According to rigid-ion Morse (force field), alpha-PbO2-type GeO2 (Pbcn) (-2% biaxial strain in the (010) plane) has a volume of 9.1 Å³ per atom. Experiment gives unstrained GeO2 (P42/mnm) a volume of 9.23 Å³/atom (diffraction). At the r²SCAN level, Au4AgPd (C2/m) shows a density of 16.28 g/cm³, a mean distance to the nearest neighbour of 2.865 Å, a lattice constant a of 4.993 Å, a lattice constant b of 8.676 Å, a lattice constant c of 4.973 Å and a β of the conventional cell of 108.4 °. At the evGW0@r2SCAN level, K3ClBr2 (P-3m1) shows a calculated smallest direct gap of 7.773 eV. According to RPA@r2SCAN, MoHfS2Te2 (P3m1) has an energy of formation of -0.82 eV per atom. According to PBEsol, HfTa5C3Ge3 (P3m1) has an energy of formation of 0.16 eV per atom. According to PET-OMat-S (machine-learned potential), ordered Hg0.2Zn0.8S0.6Se0.4 (Imm2) (remark: without LO-TO splitting) has a top optical phonon of 294 cm⁻¹. At the SevenNet-l3i5 (machine-learned potential) level, ordered TaW0.5Mo0.5Co4 (P3m1) shows a lowest optical phonon at the zone centre (negative if imaginary) of 13.61 cm⁻¹. At the LDA level, Fe13Ge3 (Pm-3m) (+1.5% uniaxial strain along [110]) shows a density of states within about 0.4 eV of the Fermi level of 1.019 states/eV per atom, a spin polarisation near the Fermi level of -12.57 % and a largest spin moment on one atom of 2.396 μB. At the r2SCAN+rVV10 level, YbNaCs2F6 (Fm-3m) shows a mean electron mass of 0.44 electron masses. At the LDA level, SnHf2S5Se (P3m1) shows a volume of 21.4 Å³ per atom. According to r²SCAN, InZr4SnN4 (Cm) has a density of 6.745 g/cm³, a mean distance to the nearest neighbour of 2.241 Å, a lattice constant a of 15.89 Å, a lattice constant b of 3.289 Å, a lattice constant c of 6.264 Å and a β of the conventional cell of 100.1 °. At the SOGGA level, PdCoIr2Si2 (P3m1) ((0001)-plane biaxial strain: -3%, cell clamped out of plane) shows a net moment of 0.10 μB per atom. At the r2SCAN+rVV10 level, NbOCl2 (C2/m) shows a volume of 19.9 Å³ per atom. At the PBEsol+DMFT level, Ni3Fe5 (I4/mmm) shows a largest lasting moment of a d shell in the paramagnet of 2.375 μB and a largest instantaneous moment of a d shell of 2.650 μB. At the HSE06 level, CsLaCdTe3 (Cmcm) (+1.5% uniaxial strain along [100]) shows a longest distance from Cd to its first shell of neighbours of 2.925 Å and a mean transverse strain of -0.419 %. At the PBEsol level, Nb2V3Fe (R-3m) (-1.6% biaxial strain in the (0001) plane) shows a volume of 14.0 Å³ per atom.